DFT results

Au2Pb5 (space group R-3m, no. 166), under 1 GPa by PBEsol → volume per atom 27.9 Å^3/atom
Nb2TiN3 (space group Immm, no. 71), -3% isotropic strain within the (100) plane by r2SCAN → volume per atom 10.0 Å^3/atom
Ti2Ag2CoCuAl2 (space group P-4m2, no. 115) by r2SCAN (remark: doubtful) → volume per atom 14.8 Å^3/atom
V5C3P2 (space group R-3m) by PBEsol → volume per atom 10.4 Å^3/atom
Pt4CoCu5 (space group C2/m) by r2SCAN → volume per atom 13.2 Å^3/atom
Hf2InP (space group P63/mmc, no. 194), +0.75% isotropic strain within the (0001) plane by PBEsol → volume per atom 20.3 Å^3/atom
MgMn2SiO6 (space group R3, no. 146) by PBEsol (remark: not the ground state) → volume per atom 9.5 Å^3/atom
C12O12Ru4S4 (space group I-43m, no. 217) by optB88-vdW → volume per atom 15.7 Å^3/atom
Na2Li2TiS2O2 (space group C2/m, no. 12), under 4 GPa by r2SCAN → volume per atom 13.0 Å^3/atom
SrCu2SiS4 (space group P-42c), at 6 GPa by PET-OMat-S (machine-learned potential) → volume per atom 19.8 Å^3/atom
TiMoNi2Al4 (space group Pmm2, no. 25) by PBEsol → volume per atom 13.7 Å^3/atom
Ag2VPO6 (space group C2/m, no. 12), +1% isotropic strain within the (100) plane by HSE06 → volume per atom 12.8 Å^3/atom; vs expt.: unstrained Ag2VPO6 (C2/m): volume 12.33 Å³/atom (diffraction)
Al2SnSe (space group I-42d, no. 122), under 4 GPa by WC → volume per atom 24.9 Å^3/atom
WMoRuCo5 (space group Amm2, no. 38) by PBEsol → volume per atom 11.6 Å^3/atom
caesium lead bromide (space group P4/mbm, no. 127) by r2SCAN → volume per atom 40.8 Å^3/atom; vs expt.: CsPbBr3 (Pnma): volume 39.66 Å³/atom (293 K, diffraction)
perfluoromethane phase II, under 2 GPa by r2SCAN+D3(BJ) (remark: doubtful: two programs disagree under rVV10) → volume per atom 10.9 Å^3/atom; vs expt.: CF4 (C2/c) at ambient pressure: volume 13.28 Å³/atom (diffraction)